Simulation summary

Measurements on unstrained LaAlO3 (R-3c) find a band gap of 5.6 eV (single crystal, optical measurement). When LaAlO3 (I4/mcm) (uniaxial strain ∥ [001]: +1%) is calculated with DFT-PBE, the theoretical band gap is 3.43 eV.

When Ti2NbVN4 (C2/m) ((100)-plane biaxial strain: +1.6%) is calculated with DFT-PBEsol, the theoretical band gap is 0.00 eV.

When unstrained Li2CdSnS4 (orthorhombic, Pmn21) is measured, the band gap is 3.26 eV. We ran PBE0@PBE on wurtz-stannite Li2CdSnS4 ((001)-plane biaxial strain: +3.6%, cell clamped out of plane) and found that its theoretical band gap is 3.47 eV.

We ran DFT-PBE on HgZn3Se2Te2 (P3m1) ((0001)-plane biaxial strain: +3%) and found that its theoretical band gap is 0.00 eV.

When perovskite LuCrO3 (external pressure of 6 GPa) is calculated with DFT-PBEsol (remark: not the ground state), the theoretical band gap is 0.99 eV.

When Ta3As5 (Pmmm) (external pressure of 8 GPa) is calculated with DFT (LDA), the theoretical band gap is 0.00 eV.

We ran HSE06@PBE on Sn2Ge2SeTe3 (Cm) (-3% uniaxial strain along [001], other dimensions held) and found that its theoretical band gap is 0.44 eV.

When HfMoO5 (Pm) ((001)-plane biaxial strain: +3%) is calculated with HSE06@PBE, the theoretical band gap is 2.32 eV.

When Zr3GeO8 (P2/m) is calculated with rev-vdW-DF2, the theoretical band gap is 2.25 eV.

When Mn3FeNi4 (P4/mmm) ((001)-plane biaxial strain: +2%, cell clamped out of plane) is calculated with DFT-PBEsol, the theoretical band gap is 0.00 eV.

We ran DFT-PBEsol on Ga3AsP2O12 (C2) ((001)-plane biaxial strain: +1.6%, cell clamped out of plane) and found that its theoretical band gap is 3.68 eV.

When ordered Hf0.5Zr0.5O2 (P-4m2) (uniaxial strain ∥ [001]: -3%) is calculated with GW (G0W0@LDA), the theoretical band gap is 5.74 eV.

When TaTiC2 (P-6m2) (at 3 GPa) is calculated with DFT-r2SCAN, the theoretical band gap is 0.00 eV.

When ordered CdS0.5Se0.5 (P3m1) ((0001)-plane biaxial strain: -3.6%) is calculated with DFT (LDA), the theoretical band gap is 0.28 eV.

When HfZrS2Se2 (P3m1) ((0001)-plane biaxial strain: +1.2%) is calculated with r2SCANh, the theoretical band gap is 1.30 eV.

When unstrained RbZn4As3 (P4/mmm) is measured, the band gap is 0.58 eV (polycrystal, Arrhenius fit of intrinsic resistivity above 595 K). When RbZn4As3 (P4/mmm) (+1.6% uniaxial strain along [110], other dimensions held) is calculated with DFT-PBEsol, the theoretical band gap is 0.00 eV.